CoAl₇ (Cmmm)
functional: DFT (PBE)
average volume per atom: 15.2 Å³ per atom

Au₃CdNiSe₄ (P4̄3m)
functional: DFT (PBEsol)
density of states N(E) averaged over approximately EF ± 0.2 eV: 0.741 states/eV per atom
spin polarization near the Fermi level: -4.13 %
largest single-site spin moment (m_max): 0.457 Bohr magnetons

Ga₅P₂As₃ (Imm2), +2% uniaxial strain along [010], other dimensions held
functional: GFN1-xTB (tight binding)
E_strain: 3.172 meV/atom
σ (uniaxial, tension positive): 2.118 GPa

Ti2Pt3Se10 (P-3m1), -1.5% biaxial strain in the (11-20) plane
functional: DFT-LDA
remark: doubtful
density of states N(E) averaged over approximately EF ± 0.4 eV: 0.318 states/eV per atom

BiSc₅Se₂Te₇, ultrathin sheet
functional: DFT (PBEsol)
remark: doubtful
conduction band minimum below the vacuum level: 5.00 eV

tetradymite-type Sb₂SeTe₂ (R3̄m)
functional: DFT-LDA
average volume per atom: 29.6 Å³ per atom
expt.: volume = 30.32 Å³/atom (302 K, diffraction)

Ga₂SeS (P6̄m2), -1.5% biaxial strain in the (0001) plane
functional: PET-OMat-S+D3(BJ) (machine-learned potential)
average volume per atom: 22.4 Å³ per atom

Al₂GaP₃ (Cc)
functional: DFT (PBE)
total energy with respect to the Imm2-ordered phase: -0.044 meV/atom

MgZnIn₄O₈ (F4̄3m)
functional: DFT (r2SCAN)
cell length a: 8.948 Å
ρ_calc: 6.277 g/cm^3
average distance from each atom to its closest neighbor: 2.072 Å

RuGa (Pm3̄m), on the lattice of RuSi
functional: DFT (PBEsol)
Debye temperature from elastic constants: 501.2 K

BaSrHf₂O₆ (P4/mmm), +2.4% uniaxial strain along [110]
functional: DFT (PBEsol)
remark: doubtful
harmonic mean of the directional hole effective masses: 1.216 m_0
E_strain: 6.025 meV/atom

H₂CoO₂ (P3̄m1), -0.8% biaxial strain in the (0001) plane
functional: r2SCAN+rVV10
remark: doubtful: the average over energy may be far from the value at the Fermi level itself, and can even change the other way
density of states N(E) averaged over approximately EF ± 0.2 eV: 0.995 states/eV per atom

Sc₂SeTe₂, ultrathin sheet, +2% uniaxial strain in its plane, at right angles to a shortest lattice vector
functional: DFT (PBEsol)
IP: 5.36 eV

RuCoNi (P3m1), +1% biaxial strain in the (0001) plane
functional: DFT (PBEsol)
average volume per atom: 11.7 Å³ per atom

HfTi₃AlN₃ (P3̄m1), +1% uniaxial strain along [0001], other dimensions held
functional: DFT-LDA
calculated electronic band gap: 0.00 eV

antifluorite Mg2Ge (Fm-3m), on the lattice of Mg2Si
functional: DFT (r2SCAN)
average distance from each atom to its closest neighbor: 2.744 Å
mean distance between the germanium site and the 8 closest atoms: 2.744 Å

Sn₂Ge₂S₇Se (P3m1)
functional: rev-vdW-DF2
heat of formation: -0.36 eV atom⁻¹

CdHg₅S₆ (C2)
functional: PET-OMat-S (machine-learned potential)
bulk elastic modulus: 14 GPa

Hg₂ZnTe₃ (Imm2), -2.25% uniaxial strain along [100]
functional: PBE0
remark: doubtful: the step to a band edge, which was taken from another method's bands, may not hold here
calculated electronic band gap: 0.00 eV

MoP (P63/mmc), +3% biaxial strain in the (0001) plane
functional: SevenNet-l3i5 (machine-learned potential)
remark: without LO-TO splitting
highest phonon wavenumber at q = 0 (without LO–TO splitting): 379 cm-1
expt.: unstrained MoP (P-6m2): highest zone-centre phonon = 409 cm⁻¹ (single crystal, Raman at room temperature)

Cd₂ZnS₂Se (I4̄m2), +0.5% biaxial strain in the (001) plane
functional: PET-OMat-S (machine-learned potential)
E_strain: 0.222 meV/atom
mean in-plane stress (negative in compression): 0.282 GPa

B2NAs (P-4m2), +1% biaxial strain in the (110) plane, other dimensions held
functional: GFN1-xTB (tight binding)
E_strain: 3.074 meV/atom
mean in-plane stress (negative in compression): 5.029 GPa

Pt₂NiCuAl₅ (P3m1)
functional: MS2
average volume per atom: 16.1 Å³ per atom

MoCrO6 (Amm2)
functional: DFT (PBEsol)
cell length a: 6.888 Å
lattice constant b: 5.664 Å
lattice parameter c: 5.641 Å
ρ_calc: 3.682 g/cm^3
average distance from each atom to its closest neighbor: 1.684 Å
minimum first-shell distance around Cr: 1.579 Å

V₁₂AlSn₃ (Pmmm)
functional: DFT (r2SCAN)
longest Al–neighbour distance in the first coordination sphere: 2.718 Å

Na₂LiSbO₄ (P6̄m2), -1% biaxial strain in the (0001) plane
functional: DFT (PBEsol)
cell length a: 3.566 Å
lattice parameter c: 9.312 Å
ρ_calc: 3.865 g/cm^3
average distance from each atom to its closest neighbor: 2.057 Å
minimum first-shell distance around Sb: 1.870 Å
longest Sb–neighbour distance in the first coordination sphere: 2.059 Å

Pb₄SSe₂Te (Pm)
functional: DFT (r2SCAN)
remark: doubtful
harmonic mean of the directional hole effective masses: 0.232 m_0

CdGeNSb (P3m1)
functional: DFT (PBE)
average volume per atom: 22.9 Å³ per atom

Fe3PtNi8 (Pmmm), +1.5% biaxial strain in the (001) plane
functional: DFT (PBEsol)
longest Pt–neighbour distance in the first coordination sphere: 2.571 Å
out-of-plane strain normal to (001): -1.794 %

CuAu-type InGaAs₂, +0.8% biaxial strain in the (001) plane
functional: DFT (r2SCAN)
lowest optical-branch frequency at the BZ center (negative for an imaginary mode): 65.71 cm-1

SnGeS2 (P21/m), on the lattice of SnGeSe2
functional: HSE06@PBE
calculated minimum direct band gap: 1.887 eV

Sr₂RuNbO₆ (I4/m), -0.75% biaxial strain in the (001) plane
functional: MACE-MPA-0 (machine-learned potential)
average volume per atom: 13.0 Å³ per atom